First-principles data

PBE+D3(BJ) predicts that ordered SbCl₁.₅Br₁.₅ (space group Pm, monoclinic) has an E_f of -0.85 eV atom⁻¹.

rSCAN predicts that SnMoS₄ (space group Cmmm, orthorhombic) (remark: doubtful: it includes the strain energy of another functional's geometry) has an E_f of -0.38 eV atom⁻¹.

BLYP predicts that NiPd₅Ge₃ (space group Amm2, orthorhombic) (remark: doubtful: it includes the strain energy of another functional's geometry) has an E_f of -0.30 eV atom⁻¹.

GGA-PBEsol gives TaMoS₄ (space group P6̄m2, hexagonal) (remark: doubtful: it includes the strain energy of another functional's geometry) an E_f of -1.10 eV atom⁻¹.

PET-MAD-S 1.6 (machine-learned potential) gives Ga₄As₂N₃Sb₃ (space group Cm, monoclinic) an E_f of 0.08 eV atom⁻¹.

GGA-PBE predicts that Mn₂O₃ (space group Cmcm, orthorhombic) (remark: doubtful: it includes the strain energy of another functional's geometry) has an E_f of -1.55 eV atom⁻¹. Measurements on Mn2O3 (phase not stated) find a formation enthalpy of -971 kJ/mol, or -2.01 eV/atom (298 K).

r2SCAN meta-GGA gives AlTiBi₂O₆ (space group P4/mmm, tetragonal) an E_f of -2.13 eV atom⁻¹.

optB88-vdW predicts that SnSi4C5 (space group Cm) (remark: doubtful: it includes the strain energy of another functional's geometry) has an E_f of 0.02 eV atom⁻¹.

DFT-LDA predicts that rutile TiO2 (space group P42/mnm) has an E_f of -3.38 eV atom⁻¹. As measured, it has a formation enthalpy of -943.9 kJ/mol (298 K, CODATA review of thermochemical data).

GGA-PBEsol gives Mg₃S₂Se (space group R3, rhombohedral) an E_f of -1.35 eV atom⁻¹.

MS2 gives HfZrC2 (space group R-3m) (remark: doubtful: it includes the strain energy of another functional's geometry) an E_f of -0.96 eV atom⁻¹.

GGA-PBE predicts that Cr₄ZrP₂ (space group P4₂/mnm, tetragonal) has an E_f of -0.62 eV atom⁻¹.

DFT-LDA gives Al₂BiLaO₆ (space group R3, rhombohedral) an E_f of -2.97 eV atom⁻¹.

PBE+U gives CrGdB₄ (space group Pbam, orthorhombic) an E_f of -0.61 eV atom⁻¹.

SCAN gives Hf₅CAs₄ (space group R3̄m, rhombohedral) (remark: doubtful: it includes the strain energy of another functional's geometry) an E_f of -0.95 eV atom⁻¹.

SCAN gives Ti₄Si₃C (space group Fmmm, orthorhombic) (remark: doubtful: it includes the strain energy of another functional's geometry) an E_f of -0.15 eV atom⁻¹.